First-principles data

chalcopyrite silver gallium sulfide, uniaxial strain ∥ [001]: -0.75% by DFT (r2SCAN) -> volume 21.5 Å3/atom [expt.: unstrained AgGaS2 (I-42d): volume = 21.15 Å³/atom (diffraction)]
scheelite-type barium tungstate by PET-MAD-S 1.6 (machine-learned potential) -> volume 16.8 Å3/atom